DFT results

PBEsol run on cesium neodymium sulfide CsNdS2 [P6_3/mmc], +3% biaxial strain in the (0001) plane finished: lattice constant a = 4.285 Å, lattice constant c = 15.48 Å, density = 4.606 g/cm³, mean distance to the nearest neighbour = 3.006 Å, shortest distance from S to its first shell of neighbours = 2.843 Å, longest distance from S to its first shell of neighbours = 2.843 Å; vs experimental value: unstrained CsNdS2 (P63/mmc): a = 4.205 Å
r2SCAN run on Pd2CuSn intermetallic [I4/mmm], -1.5% biaxial strain in the (010) plane finished: lattice constant a = 4.094 Å, lattice constant c = 7.293 Å, density = 10.74 g/cm³, mean distance to the nearest neighbour = 2.741 Å, shortest distance from Pd to its first shell of neighbours = 2.741 Å, longest distance from Pd to its first shell of neighbours = 2.954 Å; vs experimental value: unstrained Pd2CuSn (cabriite): density = 10.7 g/cm³
r2SCAN run on hafnium gallium antimonide Hf2GaSb3 [P-4m2], at 3 GPa finished: lattice constant a = 3.873 Å, lattice constant c = 8.605 Å, density = 10.19 g/cm³, mean distance to the nearest neighbour = 2.874 Å, shortest distance from Hf to its first shell of neighbours = 2.941 Å, longest distance from Hf to its first shell of neighbours = 3.055 Å; vs experimental value: Hf2GaSb3 (P-4m2) at ambient pressure: a = 3.898, c = 8.627 Å (X-ray powder diffraction)
r2SCAN run on α-tellurium(IV) oxide [P4_12_12], -2% biaxial strain in the (110) plane finished: lattice constant a = 4.800 Å, lattice constant c = 7.549 Å, density = 6.095 g/cm³, mean distance to the nearest neighbour = 1.888 Å, shortest distance from O to its first shell of neighbours = 1.887 Å, longest distance from O to its first shell of neighbours = 2.128 Å; vs experimental value: unstrained TeO2 (P41212): density = 5.75 g/cm³; unstrained TeO2 (tetragonal, P41212): a = 4.8 Å
HSE06 run on Ca2Rb2AsSb [P4mm] finished: lattice constant a = 5.269 Å, lattice constant c = 8.283 Å, density = 3.233 g/cm³, mean distance to the nearest neighbour = 3.240 Å
r2SCAN run on Pt2PdAl intermetallic [Fmmm] finished: lattice constant a = 7.652 Å, lattice constant b = 7.703 Å, lattice constant c = 7.960 Å, density = 14.82 g/cm³, mean distance to the nearest neighbour = 2.574 Å
r2SCAN run on platinum digermanide [Pnnm], +1.2% uniaxial strain along [001] finished: lattice constant a = 5.744 Å, lattice constant b = 6.216 Å, lattice constant c = 2.992 Å, density = 10.58 g/cm³, mean distance to the nearest neighbour = 2.507 Å, shortest distance from Ge to its first shell of neighbours = 2.501 Å; vs experimental value: PtGe2 (Pnnm): a = 5.779, b = 6.197, c = 2.914 Å (diffraction, on the paper's own axes)
PBEsol run on MnPd intermetallic [P4/mmm] finished: lattice constant a = 3.149 Å, lattice constant c = 2.863 Å, density = 9.436 g/cm³, mean distance to the nearest neighbour = 2.647 Å; vs experimental value: a = 2.877, c = 3.585 Å (diffraction)